First-principles data

compound; space group; functional; modulus of rigidity [GPa]; elastic modulus [GPa]; lab value
ScSrTe4Y; #10; DFT-r2SCAN; 22; 55; -
clinopyroxene Ge2MnNaO6; -; DFT-r2SCAN; 48; 122; -
trititanium aluminide; #194; DFT-r2SCAN; 65; 166; shear modulus 59 GPa, Young's modulus 145 GPa (α2)
ordered ScSe0.25S0.75; #65; DFT-r2SCAN; 56; 141; -